Simulation summary

Crystal	Symmetry	System	Theory	Result	observed
Cd1 Ge2 Mg1 O4	Pmm2	-	TASK	harmonic average of the effective mass of holes over crystal directions 0.988 m₀; median optical transition energy 4.962 eV	-
elemental selenium	R-3m	at 2 GPa	DFT-LDA	mean atomic volume 22.1 Å³ per atom	Se (P21/c) at ambient pressure: volume = 30.13 Å³/atom (diffraction)